Benchmark for YbAgO2 (R-3m)

Volume: calculated: r2SCAN 15.79 Å³/atom | experiment: 14.95 Å³/atom (diffraction)
Lattice constant a: calculated: r2SCAN 3.435 Å | experiment: 3.372 Å (diffraction)
Lattice constant c: calculated: r2SCAN 18.58 Å | experiment: 18.587 Å (powder XRD); 18.214 Å (diffraction)